Calculated properties

trigonal Hf(HPO3)2 (P-3m1) by HSE06 => computed least direct gap 6.71 eV
rhombohedral CsYZnTe3 (R3m) by r2SCAN => volume 36.0 Å³ per atom; vs expt.: CsYZnTe3 (Cmcm): volume = 35.46 Å³/atom (153 K, diffraction)
orthorhombic Na2BaTiSe4 (Fddd), non-spin-polarized by PBE => density 3.85 g/cm³, cohesive energy 3.87 eV/atom
tetragonal PtBe2 (I4/mmm) by PBE => magnetic moment 0.00 μB per atom
Pd2AgZn (P4/mmm) by r2SCAN => volume 15.0 Å³ per atom
AgBiTe2 (P212121) by r2SCAN+rVV10 => volume 31.0 Å³ per atom; vs expt.: AgBiTe2 (P-3m1): volume = 29.89 Å³/atom (diffraction)
monoclinic LaSCl (P21/c) by PBE => density 3.92 g/cm³, energy above competing phases -23 meV/atom, cohesive energy 5.26 eV/atom; vs expt.: LaSCl (orthorhombic, α-CeSI type, Pbca): density = 4.16 g/cm³ (X-ray density, X-ray powder diffraction)
tetragonal SrCo2BeSi (I4mm) by r2SCAN => shear modulus 54 GPa, Young's modulus 130 GPa
orthorhombic TiFe2SiB (Cmcm) by r2SCAN => volume 12.0 Å³ per atom
orthorhombic NaHfI5 (Cmmm) by r2SCAN => formation energy -1.01 eV per atom
monoclinic PdSeS (C2/m) by r2SCAN+rVV10 => magnetic moment 0.00 μB per atom
tetragonal CuFe2O2F4 (P42/mnm) by r2SCAN => formation energy -1.99 eV per atom
LiFe2NbO6 (Fdd2), element: Li by r2SCAN+U => computed band gap once filled with Li 0.85 eV
Ba2TaO3N (Pnma) by r2SCAN => formation energy -2.65 eV per atom
tetragonal MgPt (P4/mmm) by r2SCAN => bulk modulus 138 GPa
cubic Ba3Rh4Sn4 (I-43m) by PBE => magnetic moment 0.00 μB per atom
orthorhombic AgCuS (Cmcm) by r2SCAN => volume 18.3 Å³ per atom; vs expt.: volume = 18.00 Å³/atom (diffraction)
rhombohedral Zr5As2Te4 (R-3m) by r2SCAN+rVV10 => density 6.91 g/cm³, energy above competing phases 9 meV/atom, cohesive energy 5.35 eV/atom, states at Fermi level 0.28 per eV per atom
trigonal SrSn2N2 (P-3m1) by r2SCAN => formation energy -0.27 eV per atom
Mn2Co2RhSb (P4/nmm) by r2SCAN => density 9.26 g/cm³, cohesive energy 4.28 eV/atom, states at Fermi level 0.26 per eV per atom
NaClF2 (C2/m) by diffusion Monte Carlo on cohesion (with LDA's fixed nodes, against r2SCAN) => correction by diffusion Monte Carlo to the cohesive energy -0.10 eV per atom
orthorhombic LiO3 (Fdd2) by r2SCAN (remark: the magnetic order is undecided) => magnetic moment 0.00 μB per atom
cubic TmIr2 (Fd-3m) by PBE => volume 17.8 Å³ per atom; vs expt.: volume = 17.42 Å³/atom (diffraction)
monoclinic MgFeO(AsO4) (C2/c) by r2SCAN => volume 11.8 Å³ per atom